DFT results

Task: estimate the DFT (LDA) result for bcc barium metal (under 1.5 GPa pressure).
Answer: average DOS within approximately ±0.2 eV of the Fermi level 0.979 states/eV per atom, avg. Fermi velocity vF 4.704 10⁵ m/s, direction-averaged ωp 3.918 eV and direction-averaged ρλ 17.21 10⁻¹⁶ Ω m²

Task: estimate the DFT (r2SCAN) result for orthorhombic MoAg2 [Immm, orthorhombic] (same cell size and shape as MoPt2).
Answer: average DOS within approximately ±0.2 eV of the Fermi level 0.689 states/eV per atom, avg. Fermi velocity vF 3.867 10⁵ m/s, spin polarisation of the electronic states near the Fermi level 39.20 % and largest on-site spin moment 0.846 Bohr magnetons

Task: estimate the DFT (PBEsol) result for alpha-TiPt.
Answer: average DOS within approximately ±0.2 eV of the Fermi level 0.982 states/eV per atom, avg. Fermi velocity vF 3.421 10⁵ m/s, direction-averaged ωp 5.017 eV and direction-averaged ρλ 8.323 10⁻¹⁶ Ω m²

Q: What does DFT (LDA) give for tetragonal NbSiC2 [P-4m2, tetragonal]?
A: The average DOS within approximately ±0.2 eV of the Fermi level is 0.617 states/eV per atom, the avg. Fermi velocity vF is 3.557 10⁵ m/s, the VRH shear modulus G is 49.73 GPa, the Hill Young's modulus EH is 138.1 GPa, the C11 is 357.0 GPa and the C12 is 91.24 GPa.

Q: What does DFT (PBE) give for Nb2AlC MAX phase [P63/mmc] (at 6 GPa)?
A: The average DOS within approximately ±0.2 eV of the Fermi level is 0.386 states/eV per atom.

Q: What does DFT (LDA) give for A15 triniobium tin [Pm-3n, cubic] ((001) biaxial strain, ε = +1.5%)?
A: The average DOS within approximately ±0.2 eV of the Fermi level is 1.310 states/eV per atom.

When Rb (bcc, Im-3m) is measured, the shear modulus is 0.91 GPa (298 K, annealed), the Young's modulus is 2.35 GPa (298 K), the Poisson's ratio is 0.292 and the longitudinal speed of sound is 1430 m/s (293 K).
Task: estimate the DFT (PBEsol) result for hexagonal close-packed rubidium.
Answer: average DOS within approximately ±0.2 eV of the Fermi level 0.887 states/eV per atom, VRH shear modulus G 0.70 GPa, Hill Young's modulus EH 1.95 GPa, energy relative to bcc 3.50 meV/atom, polycrystalline Poisson's ratio ν (Hill average) 0.389 and longitudinal acoustic velocity (polycrystalline average) 1.534 km/s

Q: What does DFT (PBE) give for tetragonal Ti2HfC3 [I4/mmm, tetragonal]?
A: The average DOS within approximately ±0.2 eV of the Fermi level is 0.140 states/eV per atom.

Q: What does DFT (r2SCAN) give for rock-salt scandium arsenide [Fm-3m, cubic] (under 10 GPa pressure)?
A: The average DOS within approximately ±0.2 eV of the Fermi level is 0.111 states/eV per atom.

Q: What does DFT (PBEsol) give for trigonal CaZn2Sb2 [P-3m1, trigonal] (-1.5% biaxial strain parallel to (0001), zero out-of-plane strain)?
A: The average DOS within approximately ±0.2 eV of the Fermi level is 0.037 states/eV per atom, the strain energy Es is 4.566 meV/atom and the mean in-plane stress (negative in compression) is -2.056 GPa.

Task: estimate the DFT (PBE) result for RuWMo2 [Fm-3m].
Answer: average DOS within approximately ±0.2 eV of the Fermi level 1.277 states/eV per atom and avg. Fermi velocity vF 3.636 10⁵ m/s

Task: estimate the DFT (r2SCAN) result for Heusler ScPt2In.
Answer: average DOS within approximately ±0.2 eV of the Fermi level 0.426 states/eV per atom and avg. Fermi velocity vF 8.011 10⁵ m/s

Task: estimate the DFT (r2SCAN) result for fluorite-type AuIn2 (+3% biaxial strain parallel to (111), zero out-of-plane strain).
Answer: average DOS within approximately ±0.2 eV of the Fermi level 0.349 states/eV per atom, avg. Fermi velocity vF 11.64 10⁵ m/s and mean in-plane stress (negative in compression) 3.820 GPa

Q: What does WC give for tetragonal CuAl3 [I4/mmm, tetragonal]?
A: The average DOS within approximately ±0.2 eV of the Fermi level is 0.338 states/eV per atom and the avg. Fermi velocity vF is 12.70 10⁵ m/s.

Task: estimate the DFT (PBEsol) result for hexagonal magnesium diboride [P6/mmm, hexagonal] (same cell size and shape as LuB2).
Answer: average DOS within approximately ±0.2 eV of the Fermi level 0.252 states/eV per atom and avg. Fermi velocity vF 8.111 10⁵ m/s

Q: What does DFT (PBEsol) give for yuanjiangite (AuSn) ((11-20) biaxial strain, ε = +2%)?
A: The average DOS within approximately ±0.2 eV of the Fermi level is 0.328 states/eV per atom, the avg. Fermi velocity vF is 11.24 10⁵ m/s, the strain energy Es is 4.244 meV/atom and the mean in-plane stress (negative in compression) is 1.683 GPa.

Task: estimate the DFT (PBE) result for NiAs-type PtSn [P63/mmc, hexagonal] ((0001) biaxial strain, ε = -1.2%).
Answer: average DOS within approximately ±0.2 eV of the Fermi level 0.363 states/eV per atom, avg. Fermi velocity vF 9.579 10⁵ m/s, strain energy Es 4.387 meV/atom and mean in-plane stress (negative in compression) -2.855 GPa

Task: estimate the MS2 result for tetragonal TaHfWC3 [I4mm, tetragonal].
Answer: average DOS within approximately ±0.2 eV of the Fermi level 0.325 states/eV per atom

As measured, unstrained Al (Fm-3m) has a plasma energy of 14.98 eV and a product of resistivity and mean free path of 7.6 10⁻¹⁶ Ω m² (single crystal, by Fuchs' model, residual resistivity against thickness).
Task: estimate the RPBE result for aluminum ((110) biaxial strain, ε = +0.5%).
Answer: average DOS within approximately ±0.2 eV of the Fermi level 0.412 states/eV per atom, avg. Fermi velocity vF 14.46 10⁵ m/s, direction-averaged ωp 12.43 eV and direction-averaged ρλ 5.094 10⁻¹⁶ Ω m²

Task: estimate the DFT (PBEsol) result for tetragonal TiRu2Al [P4/mmm, tetragonal].
Answer: average DOS within approximately ±0.2 eV of the Fermi level 0.596 states/eV per atom, avg. Fermi velocity vF 4.222 10⁵ m/s, direction-averaged ωp 5.276 eV, in-plane Drude plasma frequency 4.726 eV, bare c-axis plasma frequency ωp,c 6.233 eV and direction-averaged ρλ 9.469 10⁻¹⁶ Ω m²

Task: estimate the DFT (r2SCAN) result for Ti2AlN MAX phase ((0001) biaxial strain, ε = -3%).
Answer: average DOS within approximately ±0.2 eV of the Fermi level 0.435 states/eV per atom, strain energy Es 28.59 meV/atom and mean in-plane stress (negative in compression) -12.31 GPa

Task: estimate the DFT (PBE) result for CaCu5-type LaCu5.
Answer: average DOS within approximately ±0.2 eV of the Fermi level 0.649 states/eV per atom

Q: What does DFT (PBE) give for orthorhombic ordered Zr0.75Hf0.25N [Cmmm, orthorhombic]?
A: The average DOS within approximately ±0.2 eV of the Fermi level is 0.342 states/eV per atom.

Q: What does DFT (PBEsol) give for cubic PtCu3 [Pm-3m, cubic] (remark: doubtful)?
A: The average DOS within approximately ±0.2 eV of the Fermi level is 0.463 states/eV per atom and the avg. Fermi velocity vF is 5.171 10⁵ m/s.